First-principles data

crystal	space group	case	method	remark	result	expt.
HgPb2Te4Zn	#10	-	PET-OMAD-S (machine-learned potential)	-	softest optical mode frequency at q = 0 (negative if unstable) 13.24 1/cm	-
CrFeH	#51	+0.75% biaxial strain in the (100) plane	DFT-PBEsol	-	mean atomic volume 7.7 Å³ per atom	-
CsGd4Rb3Te8	#166	-	MACE-MPA-0 (machine-learned potential)	-	softest optical mode frequency at q = 0 (negative if unstable) 36.18 1/cm	-
Ca3Cu3Ga6SiSn2	#5	at 6 GPa	PET-OMat-S (machine-learned potential)	-	mean atomic volume 18.5 Å³ per atom	-
Br12Cs4Pb3Sn	#87	-	DFT-PBEsol	-	theoretical min. direct gap 1.271 eV	-
Sn2Hg2SeTe3	I4/mmm	-	DFT-PBEsol	-	density of states within about 0.2 eV of the Fermi energy 0.346 states/eV per atom	-
BiCa2O6Ru	#225	-	DFT-PBEsol	-	maximum atom-resolved spin moment 1.976 μB	-
AlCo2Sn2	#164	-	DFT-HSE06	-	incompressibility 148 GPa	-
BMoTa	#63	-	BLYP	doubtful: it includes the strain energy of another functional's geometry	formation energy from the elements -0.42 eV atom⁻¹	-
FeB-type hafnium monosilicide	-	-	r2SCAN-L	doubtful: it includes the strain energy of another functional's geometry	formation energy from the elements -0.75 eV atom⁻¹	formation enthalpy -0.737 eV/atom (298 K, listed as formation energy)
Al4GaN4As	I-4m2	+3% uniaxial strain along [001]	DFT-PBEsol	-	k at 589 nm 0.219; index of refraction at 193 nm 1.993; k at 193 nm 2.054	-
Al3Ga5Se5Te3	#156	-	MACE-MPA-0+D3(BJ) (machine-learned potential)	-	formation energy from the elements -0.49 eV atom⁻¹	-
Ag2CdGa2S8Zn3	#1	+1.5% uniaxial strain along [010]	SevenNet-0 (machine-learned potential)	-	strain energy per atom 0.882 meV atom⁻¹; uniaxial stress (+ tensile, − compressive) 0.867 GPa	-
ZrP2O6Cl2	P-3m1	-	r2SCAN+D3(BJ)	-	incompressibility 50 GPa	-
L10 IrTi	-	-	vdW-DF-cx	-	mean atomic volume 14.7 Å³ per atom	volume 14.74 Å³/atom (diffraction)
CuAlS2	R-3m	-	DFT-r2SCAN	-	conduction-band effective mass 0.39 m_e	CuAlS2 (I-42d): electron mass 0.12 m_e (single crystal, exciton reflectivity analysis)
Cs2AgBiBr6	Fm-3m	+1.2% biaxial strain in the (001) plane	DFT-PBEsol	-	conduction-band effective mass 0.28 m_e	-
CsHSn	#11	-	DFT-PBEsol	-	incompressibility 12 GPa	-
AsAuS	#29	-	MS-PBEl	-	theoretical min. direct gap 0.961 eV	-
Ni2Si4TiW	#10	-	mBEEF	-	density of states within about 0.2 eV of the Fermi energy 0.422 states/eV per atom	-
Pb2FeMoO6	Fm-3m	on the lattice of Ba2FeMoO6	DFT-r2SCAN	-	net spin moment 0.40 μ_B/atom	-
AgNi	#51	-	DFT-PBEsol	doubtful	mean Fermi speed 1.863 10⁵ m/s	-
Ta	Im-3m	+3.38% shear strain between [001] and [110]	DFT-HSE06	-	theoretical electronic band gap 0.00 eV	unstrained Ta (Im-3m): band gap 0 eV (a metal, no gap)
RhAl2Cu2	P4/m	-1.5% biaxial strain in the (001) plane, other dimensions held	PET-MAD-S 1.6 (machine-learned potential)	doubtful: it relaxed to a cell whose proportions differ from the given one's by over 8%	strain energy per atom 6.245 meV atom⁻¹; mean biaxial stress (tension positive) -5.420 GPa	-